Simulation summary

Crystal  Space group  System  Theory  Remark  Result  experimental value
Pd4Hg5Sb  Cmmm  (151) surface  r2SCAN meta-GGA  perhaps lowered by a distortion  E_surf 0.51 J m-2  -
V3ON3  I-4  -  r2SCAN meta-GGA  -  crystallographic density Dx 5.14 g/cm^3; energy above the lowest-energy combination of other phases 124 meV per atom; E_coh per atom 5.88 eV per atom; electronic DOS g(EF) 0.29 per eV per atom  -
Nb2O5  C2/m  -  HSE06 hybrid DFT  -  theoretical band-gap energy 4.08 eV  Nb2O5 (phase not stated): band gap 3.49 eV
BiAs3O6  P4332  -  r²SCAN+rVV10  -  compression modulus 22 GPa  -
CsLa7Al4Ge4As2Te2  R-3m  -  r²SCAN+rVV10  -  crystallographic density Dx 5.68 g/cm^3; energy above the lowest-energy combination of other phases 49 meV per atom; E_coh per atom 4.80 eV per atom; electronic DOS g(EF) 0.30 per eV per atom  -
NaAlTe2  Fdd2  against: water  G0W0 from r²SCAN  -  theoretical fundamental band gap from G₀W₀ 3.68 eV  -
PbV2O7  P-31c  -  r2SCAN meta-GGA  -  rigidity modulus 21 GPa; Young's modulus E 50 GPa  -
HfSe  I41md  (103) surface  r²SCAN+rVV10  -  E_surf 1.73 J m-2  -
Sr3Y4O9  C2/m  -  HSE06 hybrid DFT  -  theoretical band-gap energy 4.77 eV  -
C3Bi2Se2  C2/m  (001) surface  r2SCAN meta-GGA  -  E_surf 0.03 J m-2  -
K3HgInS4  P212121  -  r2SCAN meta-GGA  -  formation energy -1.06 eV per atom  -
SiC  P63  -  r2SCAN meta-GGA  -  energy above the lowest-energy combination of other phases 38 meV per atom  -
Ir2Mo3O12  R-3c  -  r2SCAN meta-GGA  -  formation energy -1.67 eV per atom  -
Tl2TiF6  P-3m1  -  r²SCAN+U+rVV10  -  magnetization M 0.00 μB/atom  -
KLiAgSbS4  I-4  (103) surface  r²SCAN+rVV10  -  E_surf 0.44 J m-2  -
alpha-B2O3  P3121  (01-11) surface  r2SCAN meta-GGA  -  ionization potential 8.48 eV  -
Ge2MoO6  P42/mnm  (101) surface  r²SCAN+U  -  E_surf 1.08 J m-2  -
FeSi-type RuSi  -  -  r²SCAN, harmonic  -  r2SCAN wavenumber of the lowest Γ-point optical phonon (negative when imaginary) 166 1/cm; maximum Γ-point phonon frequency ω_max (r²SCAN, no non-analytic term correction) 446 1/cm; softest cell-doubling zone-boundary phonon in r2SCAN (imaginary frequencies given as negative) 119 1/cm; r2SCAN most negative phonon frequency (0 if no imaginary modes) 0 1/cm; upper limit of the r2SCAN phonon spectrum 480 1/cm; average phonon frequency ⟨ω⟩ calculated with r2SCAN 271 1/cm  -
RbSi11P3  P2/m  -  r²SCAN+rVV10  -  magnetization M 0.00 μB/atom  -
Li3Al5Te8  P1  -  r²SCAN+rVV10  -  formation energy -0.64 eV per atom  -
Cu4Zn  I4/mmm  (105) surface, slab: large  r2SCAN meta-GGA  -  H adsorption energy (r2SCAN) -0.38 eV; Cl adsorption energy (r2SCAN) -1.27 eV; difference in adsorption energies (H minus Cl) at the r²SCAN level 0.89 eV  -
Gd2Ge2O7  C2/m  -  HSE06 hybrid DFT  -  average volume per atom 14.6 Å³/atom  Gd2Ge2O7 (P1): volume 13.02 Å³/atom (diffraction)
Cs2PbW2MoO12  C2  -  HSE06 hybrid DFT  -  theoretical smallest direct band-gap energy Eg,dir 3.85 eV  -
ZnGeAs2  Pmc21  -  HSE06 hybrid DFT  -  theoretical smallest direct band-gap energy Eg,dir 0.40 eV; theoretical Eg (with SOC) 0.35 eV  ZnGeAs2 (I-42d): band gap 1.15 eV, band gap 1.15 eV